Benchmark for NpFe2 (Fd-3m)

Volume: experiment: 15.19 Å³/atom (diffraction) | calculated: MACE-MPA-0 (machine-learned potential) 15.28 Å³/atom; PET-OMat-S (machine-learned potential) 13.58 Å³/atom; PBEsol 13.11 Å³/atom
Lattice constant a: experiment: 7.14 Å (C15 Laves (MgCu2 type)); 7.144 Å (Laves phase, polycrystal); 7.144 Å (diffraction) | calculated: PBEsol 6.801 Å
Net moment: experiment: 0.867 μB (saturation moment per atom, cubic Laves phase (MgCu2 type), magnetization) | calculated: r²SCAN-L 0.615 μB/atom; PBEsol 0.311 μB/atom; LDA 0.217 μB/atom